Calculated properties

Task: estimate the HSE06 result for N on O's site in amorphous In-Ga oxide (In:Ga = 2:1) (at an O site originally bonded to Ga at 1.92 Å, Ga at 1.93 Å, In at 2.12 Å, In at 2.17 Å, Fermi level at the conduction band minimum, against ½N2 and ½O2) (remark: a learned potential made the glass; not checked against measurements, and a related check on crystals missed; one site in one model).
Answer: formation energy (charge +1) 5.81 eV and formation energy (charge -1) 3.94 eV

Task: estimate the r2SCAN result for an O atom (bonded to 2 Ga and 1 Zn; 3.11 Å from the defect) at interstitial H (charge +1; as a hydroxyl; nearest metals Ga at 2.4 Å, Zn at 2.5 Å, Zn at 2.7 Å, Zn at 2.7 Å and Zn at 3.2 Å) in underdense amorphous InGaZnO$_{4}$ of density 4.75 g/cm³ (remark: such values missed their lab check; a learned potential made the glass).
Answer: quadrupole coupling C_Q of ¹⁷O 4.70 MHz and field-gradient asymmetry η 0.66

Q: What does PBE0-D4//rev-vdW-DF2 give for solid Co(C15H26P)(CO) (C15H26P has SMILES CCP(CC)CC[c-]1c(C)c(C)c(C)c1C) (crystal type: molecular, space group: P212121, formula units per primitive cell: 4) (remark: the same calculation in rev-vdW-DF2 missed its lab check on differences between like compounds)?
A: The static sublimation energy (no vibrations) is 100.6 kJ/mol, the sublimation enthalpy at 298 K (estimated as the static energy minus 2RT) is 95.6 kJ/mol and the D4 dispersion part of the static sublimation energy is 111.9 kJ/mol.

Task: estimate the r2SCAN result for bcc Mo symmetric tilt Σ9 (221)/[1$\bar{1}$0] GB with Cl solute (most energetically favourable interstice, solute density of one atom per 0.89 nm²) (remark: this method missed its lab check).
Answer: segregation energy from a substitutional site in bulk Mo (negative if bound) -2.31 eV

Q: What does r²SCAN+rVV10//rev-vdW-DF2 give for SiH$_{3}$I(a) → SiH$_{2}$I(a) + H(a) on NiSi(111)-Ni/Si (remark: not checked against measurements)?
A: The reaction energy (each species adsorbed separately) is -1.41 eV.

Q: What does PBEsol give for Co-site Ni at the Σ11 symmetric tilt grain boundary with (113) boundary plane and [1$\bar{1}$0] tilt axis in fluorite CoSi$_{2}$ (area per solute atom of 0.94 nm²) (remark: not checked against measurements; the fracture surfaces are metastable)?
A: The Rice-Wang change in the work of separation per solute atom (negative if embrittling) (solute at its most stable site on either fracture surface) is -0.43 eV.

Q: What does LAK on r²SCAN geometries give for a Zn atom (bonded to 4 O; 3.50 Å from the defect) at an O vacancy holding one H (charge +1; as H on metal; the missing O was bonded to 3 Ga; nearest metals Ga at 1.7 Å, Ga at 2.0 Å, Ga at 2.7 Å, Zn at 3.2 Å and Zn at 3.2 Å) in a-GaZnO (Ga:Zn = 1:1) (remark: such values missed their lab check; a learned potential made the glass)?
A: The quadrupole coupling C_Q of ⁶⁷Zn is 16.3 MHz.

Task: estimate the HSE06 (partly with r²SCAN force constants) + T-matrix and Boltzmann transport result for a substitutional Ta impurity at the Si site (TaSi) in beta-Si$_{3}$N$_{4}$ [#176] (charge state +1, free-carrier scattering neglected, defect concentration 1 × 10²⁰ cm⁻³, directionally averaged) (remark: the same calculation in r2SCAN missed its lab check on dopants that give free carriers; the defect's scattering is probably a little low; this method makes the pure crystal's conductivity far too high).
Answer: lattice thermal conductivity at 300 K (with only the defect's force-constant change) 115 W/(m K)

Task: estimate the PBEsol ΔSCF on r²SCAN+rVV10 geometries result for a Si atom (in ClSi; bonded to Cl, and to 3 Ir of the surface) of reacted SiCl2 (split into ClSi (on Ir) and Cl (on Ir)) on bare Ir(111) surface (at a coverage of 0.98/nm²) (remark: its lab check passed, but had no case like this; other products may be lower).
Answer: core-level Si 2p3/2 binding energy (from the Fermi level, calibrated to one measured line) 99.92 eV

Task: estimate the ωB97M-V/SMD//B3LYP-D4 with no outer waters result for [FeCl(H$_{2}$O)$_{5}$]⁺(aq) + Cl⁻(aq) ⇌ [FeCl$_{2}$(H$_{2}$O)$_{4}$](aq) + H$_{2}$O (remark: this method missed its lab check; the method's mean absolute error on like measurements is 8.1 log units).
Answer: log10 of the binding constant at 25 °C 5.2 and standard Gibbs energy of reaction at 25 °C -29.7 kJ/mol

Task: estimate the r²SCAN+rVV10 result for one N2 molecule in Al$_{2}$SiO$_{5}$ in the amorphous state (lowest-energy interstitial site of one cell, centre 2.39 Å from the nearest pristine host atom, shortest contact with the host N···Al 2.24 Å, static configuration) (remark: a learned potential made the glass; bonds of the glass change).
Answer: harmonic wavenumber of the guest with the glass held still (highest mode) 2480 cm-1, harmonic wavenumber of the guest with the glass held still (2nd highest mode) 290 cm-1, harmonic wavenumber of the guest with the glass held still (3rd highest mode) 270 cm-1, harmonic wavenumber of the guest with the glass held still (4th highest mode) 190 cm-1, harmonic wavenumber of the guest with the glass held still (5th highest mode) 190 cm-1 and harmonic wavenumber of the guest with the glass held still (6th highest mode) 130 cm-1

Q: What does rev-vdW-DF2 give for the band of the Sb-H stretch of SbH2 bonded to Si (the lower in wavenumber of 2 such; one mode per cell) at the reacting site after the step SbH3(g) → SbH2* + H* (at the two atoms of one dimer (bare Si and bare Si)) on clean, 2×1-reconstructed (001) face of silicon (computational cell 2.4 nm² in area) (remark: the product may have lower forms)?
A: The mean length of the stretching bonds is 1.751 Å.

Task: estimate the r²SCAN+rVV10//rev-vdW-DF2 result for gaseous Pb2Br4 in the saturated vapor over solid PbBr2 (chain structure, space group Pnma, 4 formula units per primitive cell) (remark: the same calculation in rev-vdW-DF2 missed its lab check on differences between like compounds; melting and decomposition are ignored; the crystal's vibrations may need more k-points).
Answer: mole fraction (at the temperature where the vapor pressure is 1 Torr) 0.029

Q: What does HSE06 on r²SCAN geometries give for an O atom (bonded to 3 In and 1 Zn; 3.40 Å from the defect) at an O vacancy (charge +2; the missing O was bonded to 1 In, 1 Ga and 2 Zn; nearest metals Zn at 1.9 Å, In at 2.4 Å, Zn at 2.8 Å, Ga at 2.8 Å and Ga at 3.6 Å) in a-In–Ga–Zn–O with cation ratio In:Ga:Zn = 2:1:1 (remark: such values missed their lab check; a learned potential made the glass; includes a lasting rearrangement of the glass)?
A: The quadrupole coupling C_Q of ¹⁷O is 2.38 MHz.

Q: What does r2SCAN give for P42/nmc-phase ZrO$_{2}$ whose cation sites are 3.12% Be and whose O sites are 1.56% vacant, the vacancies compensating the dopant (polar-phase (001) in-plane lattice, ε$_{∥}$ = -2%, this phase in its lowest-energy epitaxial orientation, single quasirandom Zr$_{31}$BeO$_{63}$ supercell) (remark: the same calculation in r2SCAN+rVV10 missed its lab check)?
A: The mean static permittivity (at fixed strain) is 40.2, the static permittivity normal to the film (at fixed strain, with its fourfold axis in the film's plane) is 53.5, the lowest principal static permittivity (at fixed strain) is 19.4, the middle principal static permittivity (at fixed strain) is 44.0 and the highest principal static permittivity (at fixed strain) is 57.1.

Task: estimate the r²SCAN+rVV10//rev-vdW-DF2 result for a TiAl$_{3}$(101) slab [#139] (outer planes as cut: Ti/Al/Al/Al at depths of 0.0/0.9/1.8/2.6 Å, axes: 3.8 × 3.8 × 8.6 Å) (remark: not checked against measurements).
Answer: work function 3.32 eV

Q: What does a collision-limit estimate on PBE0-D3(BJ) give for the gas-phase reaction YCp3(AsH3) → YCp3 + AsH3 (remark: not checked against measurements)?
A: The log10 of an upper bound on the high-pressure rate constant in s⁻¹ (200 °C) is 12.8.

Task: estimate the DD-PBE0 on HSE06 geometries result for a vacancy on the Al sublattice (VAl) in 2H-AlN (charge -2, spin 1/2, about Cs symmetry, nucleus: Al with 4 N at 1.87 to 1.90 Å, 1.87 Å from the atom with the most spin, mean of 2 alike).
Answer: quadrupole coupling eQVzz/h of ²⁷Al 3.85 MHz and net spin on the atom (in its Voronoi cell) 0.000 electrons

Task: estimate the HSE06//r²SCAN+rVV10 result for the reaction Cl(surface) + HF(g) → F(surface) + HCl(g) on Si$_{0.5}$Ge$_{0.5}$(100)-(2×1) with one Cl per dimer atom, after F substitution of 3.3 Cl per nm² (periodic surface cell, 1.23 nm² in area) (remark: r2SCAN+rVV10 missed its lab check on metals; one random arrangement of the alloy).
Answer: mean reaction energy (from zero up to this coverage) -0.19 eV and mean reaction energy (from 1.6 per nm² up to this coverage) -0.19 eV

Q: What does HSE06 on r²SCAN+rVV10 geometries give for a 180° domain wall of (010) orientation in Hf$_{0.929}$Ti$_{0.071}$O$_{2}$ in its polar orthorhombic Pca2_1 structure (tetragonal pattern in antiphase across the wall, in-register polar layers, local Pbca (space group 61) arrangement, 168-site random-alloy model, one configuration only) (remark: not checked against measurements)?
A: The wall energy is -9 mJ/m² and the mean barrier for the wall to move one step, held flat (with oxygen crossing the cation plane) is 274 mJ/m².

Q: What does r²SCAN with half a core hole give for an O atom (neighbours In at 2.15 Å (which has 5 O), In at 2.15 Å (5 O), In at 2.18 Å (5 O), In at 2.41 Å (5 O)) in amorphous In2O3 (defect-free, quenched sample 2, 1 eV broadening, energy scale calibrated to ZnO's measured peak) (remark: not checked against measurements; a learned potential made the glass)?
A: The peak cross-section of the O K-edge absorption (1st of 3 peaks) is 1.32 Mb, the peak cross-section of the O K-edge absorption (2nd of 3 peaks) is 0.83 Mb and the peak cross-section of the O K-edge absorption (3rd of 3 peaks) is 0.55 Mb.

Q: What does ωB97M-V//ωB97X-D3(BJ) give for gaseous Zn(NMe2)⁺ (cation of: (dimethylamido)zinc)?
A: The ground-state spin multiplicity is 3.

Q: What does r²SCAN+rVV10 give for the reaction C6H9* + H* → BuCCH at a full inhibitor layer of 1-hexyne (bound by BuCCH + OH* → C6H9* + H2O; 5.0 per nm²) on a-HfO$_{2}$ (6.7 OH/nm²) (1.19 nm² of surface per supercell) (remark: one patch of a glass that a learned potential made; the reference surface relaxed to a lower form)?
A: The H-C distance at the transition state (a bond that the reaction forms) is 1.29 Å, the O-H distance at the transition state (a bond that the reaction breaks) is 1.27 Å, the C-Hf distance at the transition state (a bond that the reaction breaks) is 2.57 Å, the lower bound on the transition state's imaginary frequency is 658 cm-1 and the zero-point correction to the activation barrier is -0.14 eV.

Q: What does rev-vdW-DF2 give for a supported Ir4 cluster on low-cristobalite SiO$_{2}$(101) covered with OSiMe3 at 2.4 groups/nm² and OH at 2.4 groups/nm² (before reaction with the surface) (remark: the same calculation in r2SCAN+rVV10 missed its lab check; may include a change of the surface itself; an atom lies within the surface; rests on an intact structure that is metastable against reacting with the surface; the flat form isn't level)?
A: The energy of the heaped or upright form less the flat-lying form is 0.25 eV.

Task: estimate the r²SCAN+rVV10 with HSE06 band edges result for interstitial Cu (Cu$_{i}$) in alpha-GeTe (at the chemical-potential limit giving the lowest formation energy, Δμ(Cu) = -0.2 eV (elemental reference)) (remark: a lower state may be missing; not checked against measurements).
Answer: formation energy with Fermi level at valence band top (charge +1) 0.94 eV, formation energy with Fermi level at valence band top (charge -1) 2.71 eV and formation energy with Fermi level in mid gap 1.30 eV

Task: estimate the r²SCAN+rVV10//rev-vdW-DF2 result for BCl3 adsorbed on W(110) (remark: the same calculation in rev-vdW-DF2 missed its lab check).
Answer: adsorption energy (negative if bound) -2.39 eV and formation energy (against HCl(g), BH3(g) and H2(g)) -4.80 eV

Task: estimate the rev-vdW-DF2 result for O$_{2}$/δ-Ni$_{2}$Si(100) (Ni-terminated, axes b < a < c) (remark: this method missed its lab check; some starts fell apart, so it may be short-lived).
Answer: adsorption energy (negative if bound) -1.79 eV and formation energy (against H2O(g) and H2(g)) 3.06 eV

Task: estimate the B2GP-PLYP-D3(BJ)//ωB97X-D3(BJ) result for the gas-phase dissociative ionization e⁻ + SnH3Cl → SnH3⁺ + Cl + 2 e⁻ (remark: not checked against measurements).
Answer: thermochemical threshold energy at 0 K 11.48 eV

Q: What does PW6B95-D3(BJ)//ωB97X-D3(BJ) give for the gas-phase oxidative addition RhCp(CO) + CH3OH → RhH(CH3O)Cp(CO) (remark: the same calculation in ωB97M-V missed its lab check on activation energies)?
A: The activation enthalpy at 298 K (from separated reactants, singlet path) is 12.5 kJ/mol.

Task: estimate the ωB97M-V//ωB97X-D3(BJ) result for gaseous Ta(NEt2)2⁻ (anion of: bis(diethylamido)tantalum) (remark: a ground state's spin is unsure).
Answer: ground-state spin multiplicity 3

Q: What does RPBE give for AuCd-type PtMo (lattice constants ordered as b < a < c)?
A: The lattice constant a is 4.521 Å, the lattice constant b is 2.764 Å and the lattice constant c is 4.994 Å.
When it is measured, a = 4.475, b = 2.729, c = 4.914 Å (on the paper's own axes).

Q: What does ωB97M(2)//PBE0-D3(BJ) give for the gas-phase reaction WO2I2 + NH3 → WO2I(NH2) + HI (remark: not checked against measurements; the barrier from the reactants' complex may be much higher)?
A: The activation enthalpy at 298 K (one step, from separated reactants) is 78.7 kJ/mol.